Calculated properties

We ran PBEsol on Ir8Ni3 (space group C2/m, monoclinic) (under uniaxial strain of +1.5% in the [001] direction) and found that its volume per atom is 13 Å³ per atom.
When Co2CrGaO6 (space group R3, rhombohedral) (ε_biax = -0.8% in the (0001) plane) is calculated with MACE-MPA-0 (machine-learned potential), the volume per atom is 10 Å³ per atom.
When Ba2NiO3F (space group P4/nmm) is calculated with r2SCAN, the volume per atom is 15 Å³ per atom.
We ran r2SCAN on barium stannate (space group R-3, rhombohedral) (at 10 gigapascals) and found that its volume per atom is 15 Å³ per atom. Experimentally, BaSnO3 (Pm-3m) at ambient pressure has a volume of 13.87 Å³/atom (diffraction).
When In2Sb2B3N7 (space group Imm2, orthorhombic) is calculated with PBEsol, the volume per atom is 11 Å³ per atom.
We ran PET-OMat-S (machine-learned potential) on GeSi6C7 (space group Imm2, orthorhombic) and found that its volume per atom is 11 Å³ per atom.
We ran AM05 on WMoRuNi (space group Pmm2) and found that its volume per atom is 14 Å³ per atom.
We ran PET-OMat-S (machine-learned potential) on enargite-type copper selenophosphate (ε_biax = -1% in the (001) plane) and found that its volume per atom is 21 Å³ per atom. Experimentally, unstrained Cu3PSe4 (Pmn21) has a volume of 20.39 Å³/atom (diffraction).
When CuAgAl2Te4 (space group Aem2, orthorhombic) is calculated with PBEsol, the volume per atom is 29 Å³ per atom.
We ran r2SCAN on Ca4N2Se (space group Cmcm, orthorhombic) (at 20 gigapascals) and found that its volume per atom is 16 Å³ per atom.
We ran LDA on cadmium sulfide (space group R3m, rhombohedral) and found that its volume per atom is 24 Å³ per atom. Experiment gives CdS (F-43m) a volume of 24.81 Å³/atom (diffraction).
When ZrHfPd2Si4 (space group Pm, monoclinic) is calculated with r2SCAN (remark: doubtful: it relaxed to a cell whose proportions differ from the given one's by over 8%), the volume per atom is 17 Å³ per atom.